DFT results

crystal	space group	system	functional	result	expt.
CaHf3N4	P63/mmc, hexagonal	-	PBEsol	volume 12.0 Å³ per atom	-
Sc6IrO12 (0001) surface	R-3, rhombohedral	-	HSE06, as a correction to r²SCAN+rVV10	ionisation energy by HSE06 7.44 eV; electron affinity by HSE06 at the most stable face 5.41 eV	-
CeRuB2	Pnma, orthorhombic	-	r2SCAN	shear modulus 91 GPa; Young's modulus 236 GPa	-
Zr2Co2In	P4/mbm, tetragonal	-	r2SCAN	energy of the cheapest swap of two unlike atoms 1.79 eV	-
CoAl2O4	Fd-3m, cubic	-	r²SCAN+rVV10	volume 9.4 Å³ per atom	-
Zr6N5	C2/m, monoclinic	isolated Ir solute atom	r2SCAN	heat of solution of Ir 2.42 eV; heat of solution of Ir at saturation 4.39 eV; change of volume by one atom of Ir 17.9 Å³	-
Pb2Y2O7	Fd-3m, cubic	-	r2SCAN	formation energy -2.32 eV per atom	-
ZrVSi (001) surface	P4/nmm, tetragonal	-	r2SCAN	work function 2.82 eV	-
NiRh3B3	R-3	-	r2SCAN	density 9.19 g/cm³; energy above competing phases 45 meV/atom; cohesive energy 5.99 eV/atom; states at Fermi level 0.31 per eV per atom	-
Y3Ru2Au	P4/mmm, tetragonal	-	r2SCAN	shear modulus 41 GPa; Young's modulus 109 GPa	-
triclinic Ag2Mo2O7 (010) surface	-	-	r2SCAN	surface energy 0.34 J/m²	-
FeCo6	C2/m, monoclinic	-	r2SCAN	magnetic moment 2.05 μB per atom	-
Ag8Cd16Ga7AlS32	Cm	-	r²SCANh	theoretical band gap with spin-orbit coupling 2.28 eV; density 4.66 g/cm³; energy above competing phases 0 meV/atom	-
CsCl-type RuSi	Pm-3m	dilute Nb solute	r2SCAN	heat of solution of Nb -0.39 eV; heat of solution of Nb at saturation 0.62 eV; change of volume by one atom of Nb 7.9 Å³	-
tetragonal WSi2 (101) surface	-	-	PBEsol	work function 5.08 eV	WSi2 (I4/mmm): work function = 4.7 eV (approximate mid-value of reported values)
NiO	P42/mmc, tetragonal	no spin	r2SCAN	formation energy -1.07 eV per atom	NiO (Fm-3m): formation enthalpy = -240.6 kJ/mol (298 K, composition NiO1.005)
RbNbSBr4	C2, monoclinic	-	HSE06+D3	magnetic moment 0.00 μB per atom	-
Co3B	Pnma, orthorhombic	-	r2SCAN	volume 9.2 Å³ per atom	volume = 9.54 Å³/atom (diffraction)
Sc31WAg32	Im-3m, cubic	-	r2SCAN	formation energy -0.22 eV per atom	-
Sc5As3	Pnma, orthorhombic	-	r²SCAN+rVV10	bulk modulus 94 GPa	-
ZrTaC	C2/m, monoclinic	-	r2SCAN	density 10.23 g/cm³; energy above competing phases 69 meV/atom; cohesive energy 7.74 eV/atom; states at Fermi level 0.58 per eV per atom	-
VNi15Al4	P4/mmm, tetragonal	-	r2SCAN	shear modulus 107 GPa; Young's modulus 274 GPa	-
Bi2Sn3Te6	R-3m, rhombohedral	-	r2SCAN	volume 34.2 Å³ per atom	-
LaTiO2N	I212121, orthorhombic	-	HSE06	theoretical band gap 2.32 eV	-
Ag2CdSnSe3S	Cm, monoclinic	-	the study of doping limits (r²SCAN+rVV10, against HSE06's band edges)	n-type doping limit below the conduction-band bottom 0.01 eV; p-type doping limit above the valence-band top 0.25 eV	-
Bi4CdTe7 (0001) surface	P-3m1, trigonal	-	the study of adsorption in HSE06 (starting from r²SCAN+D4's structures)	adsorption energy of CO by HSE06 -0.12 eV	-
Na2Pb3S4	R-3m, rhombohedral	-	HSE06 with spin-orbit coupling	excess of the least direct gap over the band gap by HSE06 with spin-orbit coupling 0.00 eV	-
Ba4GeSiSe8	Pmc21, orthorhombic	-	HSE06	theoretical least direct gap 2.44 eV	-
Pb8ScIn15O40	Cm, monoclinic	-	r2SCAN	volume 14.9 Å³ per atom	-
KAsSe2	Cc	(010) surface	r2SCAN	surface energy 0.16 J/m²	-
Zr2FeGa8	P4/mmm, tetragonal	-	r2SCAN	largest atomic moment 1.58 μB; magnetisation 0.00 T; size of the spin polarisation at Fermi level 0.00 %; lead of parallel spins over the best other order -58 meV per magnetic atom	-
Cu2HgSiSe3S	Cm, monoclinic	-	HSE06	theoretical least direct gap 1.08 eV; theoretical band gap with spin-orbit coupling 1.05 eV	-